Calculated properties

| compound | symmetry | case | theory | remark | result | measured |
|---|---|---|---|---|---|---|
| CrCo2NiN | P4/mmm | - | SevenNet-l3i5 (machine-learned potential) | - | formation enthalpy -0.1 eV/atom | - |
| tetragonal TiV₂Ge₂ | P4/mbm | - | TM | - | average DOS within approximately ±0.2 eV of the Fermi level 0.432 states/eV per atom | - |
| tetragonal CuCo₂Al₃ | I4/mmm | - | r²SCAN | - | second-order elastic constant C33 243.4 GPa; second-order elastic constant C44 141.3 GPa; polycrystalline Poisson's ratio ν (Hill average) 0.268; polycrystalline P-wave velocity 7.031 km/s; polycrystalline shear wave velocity 3.961 km/s; θD from the mean sound velocity 576.6 K | - |
| monoclinic NiGa₂S₄ (nickel gallium sulfide) | C2/m | -4.5% (001) biaxial strain, out-of-plane dimension fixed | r2SCAN+D3(BJ) | - | computed bandgap 0.7 eV | unstrained NiGa2S4 (trigonal layered, P-3m1): optical gap = 1.5 eV (single crystal, reflectance with Kramers-Kronig analysis) |
| Ba2SiO4 | P21/m | -3.6% biaxial strain in the (100) plane | GGA-PBEsol | - | ⟨σ∥⟩ (tension positive) -3.355 GPa | - |
| OsHBr2Cl4 | C2/m | -3% biaxial strain in the (100) plane, other dimensions held | rev-vdW-DF2 | - | net magnetic moment μ 0.4 μB per atom | - |
| Ru6Cd5P | Immm | - | PET-OMat-S (machine-learned potential) | - | lowest zone-centre optic mode frequency (negative when imaginary) 17.07 cm-1 | - |
| monoclinic CaMg₅InGa | C2/c | - | HSE06 | - | computed bandgap 0.0 eV | - |
| Ca4HfZr3S12 | Pm | - | MACE-MPA-0 (machine-learned potential) | - | arithmetic mean of the Voigt and Reuss shear moduli 25.05 GPa; VRH-averaged elastic modulus E 64.71 GPa; polycrystalline Poisson's ratio ν (Hill average) 0.291; polycrystalline P-wave velocity 4.760 km/s; polycrystalline shear wave velocity 2.583 km/s; θD from the mean sound velocity 306.0 K | - |
| La5AgS8 | I-4 | -0.8% biaxial strain in the (100) plane | r2SCAN0 | - | computed smallest valence-to-conduction band gap at the same k-point 3.728 eV | - |
| Co2Pt4Ni3 | C2/m | - | PET-OMat-S (machine-learned potential) | - | arithmetic mean of the Voigt and Reuss shear moduli 73.74 GPa; VRH-averaged elastic modulus E 197.6 GPa; polycrystalline Poisson's ratio ν (Hill average) 0.340; polycrystalline P-wave velocity 4.503 km/s; polycrystalline shear wave velocity 2.218 km/s; θD from the mean sound velocity 313.5 K | - |
| NaCl-type gallium telluride | - | - | r²SCAN | - | mass density 6.520 g/cc; average nearest-neighbor distance 2.929 Å; length of lattice vector a 5.858 Å; average distance from the Te site to its 6 nearest neighbors 2.929 Å | GaTe (monoclinic, C2/m): density = 5.44 g/cm³ |
| ilmenite cadmium metastannate | - | -2% uniaxial deformation along [11-20] | DD-RSH-CAM | - | computed smallest valence-to-conduction band gap at the same k-point 4.103 eV | unstrained CdSnO3 (ilmenite, R-3): band gap = 3.07 eV |
| monoclinic Ru₆Al₄SiGe | C2/m | +0.5% uniaxial deformation along [100] | LDA | - | average DOS within approximately ±0.4 eV of the Fermi level 0.573 states/eV per atom | - |
| tetragonal ScCrC₂ | P4/nmm | - | PBEsol+SOC | - | average DOS within approximately ±0.2 eV of the Fermi level 0.549 states/eV per atom | - |
| SrMoPO2 | P4/mmm | at 12 GPa | r²SCAN | - | mean atomic volume 15 A^3/atom | - |
| orthorhombic In₂AsPS₆ | Pmmn | - | AM05 | - | mh* (harmonic average over directions) 0.926 m0 | - |
| anosovite-type tantalum(V) nitride | - | +1% (100) biaxial strain | CHGNet 0.3.0 (machine-learned potential) | - | mean atomic volume 13 A^3/atom | unstrained Ta3N5 (Cmcm): volume = 12.82 Å³/atom (diffraction) |
| monoclinic C₃H₆N₈O | P2₁/c | pressure: 4 GPa | rVV10 | - | lowest zone-centre optic mode frequency (negative when imaginary) 68.03 cm-1 | - |
| trigonal Pb₂NiF₆ | P-3m1 | - | PET-OMat-S (machine-learned potential) | without LO-TO splitting | top zone-centre optical mode 443 cm-1 | - |
| orthorhombic Ti₂Rh₃ | Immm | - | vdW-DF | doubtful: it includes the strain energy of another functional's geometry | formation enthalpy -0.7 eV/atom | - |
| orthorhombic Fe₄CoCu₃B₄ | Amm2 | - | PET-OMat-S (machine-learned potential) | - | bulk modulus B 198 GPa | - |
| tetragonal PdMn | P4/mmm | - | HSE06 | doubtful: it relaxed to a cell whose proportions differ from the given one's by over 8% | bulk modulus B 122 GPa | - |
| Sc2HfZr3Al6 | C2 | - | GGA-PBEsol | doubtful: it relaxed to a cell whose proportions differ from the given one's by over 8% | computed bandgap 0.0 eV | - |